Within vdW-DF2, BaZnO2 (space group No. 152) is found to have a V/N of 18 Å³ per atom. Experimentally, it has a volume of 16.84 Å³/atom (diffraction).
Within DFT (PBE), AgAu2Sn (space group F-43m) is found to have an average DOS within approximately ±0.2 eV of the Fermi level of 0.276 states/eV per atom and a Fermi velocity averaged over the Fermi surface of 9.385 10⁵ m/s.
PtCd2Zn (space group No. 123) was studied in DFT (PBEsol), where its formation energy from the elements equals -0.1 eV atom⁻¹.
Within rigid-ion Morse (force field), Ca2TiSnO6 (space group P4/mmm) (at 4 GPa) is found to have a V/N of 12 Å³ per atom.
Within MACE-MPA-0 (machine-learned potential), MgSn3O4 (space group P4/mmm) (remark: doubtful: it relaxed to a cell whose proportions differ from the given one's by over 8%) is found to have a lowest ω_opt(Γ) (< 0 if imaginary) of -217.3 cm-1.
Within SevenNet-0 (machine-learned potential), Li3In (space group Pm-3m) is found to have a V/N of 19 Å³ per atom.
Within HSE03, YTaP2Cl2 (space group R-3m) (at 6 GPa) is found to have a calculated electronic band gap of 0.0 eV.
Within DFT (PBE), alpha-Ga (8 GPa) (remark: without LO-TO splitting) is found to have a top zone-centre optical mode of 268 cm-1. Measurements on Ga (Cmce) at ambient pressure find a highest zone-centre phonon of 246 cm⁻¹ (Raman scattering).
hexagonal CuSe was studied in PW91, where its calculated electronic band gap equals 0.0 eV.
Within DFT (PBEsol), rocksalt CaS (space group No. 225) (1 GPa) is found to have a calculated Eg (direct) of 2.972 eV. Measurements on CaS (Fm-3m) at ambient pressure find a smallest direct gap of 5.3 eV.
Within PET-OMat-S (machine-learned potential), Ti2NbN3 (space group No. 164) (biaxial ε∥ = +2.4%, (0001) plane) is found to have an E_strain of 12.16 meV atom⁻¹ and an average in-plane stress (σxx + σyy)/2 (tensile > 0) of 8.045 GPa.
B6O (space group No. 166) (under uniaxial strain of +1.6% in the [1-100] direction) was studied in DFT (PBEsol), where its low-frequency dielectric constant equals 6.
Within DFT (PBE), HfFe6Ge6 (space group No. 191) (non-spin-polarized) (remark: doubtful) is found to have an average DOS within approximately ±0.4 eV of the Fermi level of 1.366 states/eV per atom.
Within DFT (PBEsol), rock-salt ScBi (space group Fm-3m) (-0.5% uniaxial strain along [111]) is found to have a lowest ω_opt(Γ) (< 0 if imaginary) of 196.7 cm-1.
Ti4CrAlN2 (space group No. 187) was studied in MACE-MPA-0 (machine-learned potential), where its V/N equals 13 Å³ per atom.
Sr2RuPbO6 (space group No. 87) (lattice fixed to that of Sr2RuSnO6) was studied in DFT-LDA, where its average nearest-neighbor distance equals 2.053 Å and its mean bond length between the Pb site and its 6 nearest neighbours equals 2.121 Å.
Within DFT (PBE), NiRhAsBi (space group P3m1) is found to have a theoretical density of 10.16 g cm⁻³, an average nearest-neighbor distance of 2.566 Å, a cell parameter a of 3.909 Å, a unit cell dimension c of 5.503 Å and a mean bond length between the Ni site and its 7 nearest neighbours of 2.605 Å.
Within GFN1-xTB (tight binding), Al3GaP4 (space group P-43m) is found to have a V/N of 22 Å³ per atom.
ordered GaTe0.5S0.5 (space group No. 166) was studied in PET-OMat-S (machine-learned potential), where its lowest ω_opt(Γ) (< 0 if imaginary) equals 42.11 cm-1.
Within WC, TaNiAl2 (space group No. 119) (under uniaxial strain of +3% in the [110] direction) is found to have an average DOS within approximately ±0.2 eV of the Fermi level of 0.750 states/eV per atom and a Fermi velocity averaged over the Fermi surface of 3.096 10⁵ m/s.
Within DFT (PBE), In2GaAl2P5 (space group No. 8) (biaxial ε∥ = -1%, (001) plane) is found to have a cell parameter a of 13.18 Å, a unit cell dimension b of 3.974 Å, a unit cell dimension c of 9.864 Å, a theoretical density of 3.726 g cm⁻³, an average nearest-neighbor distance of 2.412 Å and a shortest Al–X distance (X in the first shell) of 2.366 Å.
Within DFT (r2SCAN), CoFe (space group I41/amd) is found to have an average DOS within approximately ±0.2 eV of the Fermi level of 0.915 states/eV per atom, a Fermi velocity averaged over the Fermi surface of 3.069 10⁵ m/s, a spin polarisation of the electronic states near the Fermi level of -72.81 % and a maximum local spin moment of 2.763 Bohr magnetons. In experiments on CoFe (Pm-3m), the ordered moment is 2.8 μB (for Fe, ordered alloy, approximate, neutron diffraction and magnetization).
CsLuTi2O6 (space group No. 38) was studied in mBJ, where its hole conductivity effective mass (directional harmonic mean) equals 1.868 m0.
Within PET-MAD-S 1.6+D3(BJ) (machine-learned potential), ordered AlSe0.5S0.5 (space group No. 187) is found to have a compression modulus of 33 GPa.
ScSb3SeTe5 (space group Pm) was studied in vdW-DF-C09, where its electron effective mass m* equals 0.22 m0.
Within PBE+D3(BJ), t-Se (remark: doubtful: it relaxed to a cell whose proportions differ from the given one's by over 8%) is found to have an elastic tensor component C33 of 99.69 GPa, an elastic tensor component C44 of 38.04 GPa and an isotropic Poisson ratio (VRH) of 0.220. When it is measured, the C33 is 76.1 GPa (trigonal, single crystal, 298 K), the C44 is 14.9 GPa (hexagonal, single crystal, 300 K) and the Poisson's ratio is 0.27.
Within PBE+D3(BJ), TaWS4 (space group No. 187) (biaxial ε∥ = -0.5%, (0001) plane) is found to have an average DOS within approximately ±0.2 eV of the Fermi level of 0.387 states/eV per atom.
Within DFT-LDA, ReSSe (space group No. 156) is found to have a calculated electronic band gap of 0.0 eV. When ReSSe (alloy, P-1) is measured, the optical gap is 1.39 eV (exciton peak in optical absorption).
Cd3S2Se (space group No. 119) was studied in DFT (PBEsol), where its compression modulus equals 58 GPa.
Within DFT (PBEsol), GaAl2 (space group No. 164) (biaxial ε∥ = +1.2%, (0001) plane) is found to have a lowest ω_opt(Γ) (< 0 if imaginary) of 74.17 cm-1.
L12 TiPt3 (space group Pm-3m) (on the lattice of VPt3) was studied in DFT (r2SCAN), where its compression modulus equals 281 GPa.
SnSiO4 (space group P-421m) was studied in DFT (r2SCAN), where its elastic tensor component C13 equals 167.8 GPa, its elastic tensor component C33 equals 594.5 GPa, its elastic tensor component C44 equals 138.2 GPa, its isotropic Poisson ratio (VRH) equals 0.258, its polycrystalline longitudinal elastic wave velocity vl equals 8.579 km/s and its transverse acoustic velocity vT in polycrystalline form equals 4.900 km/s.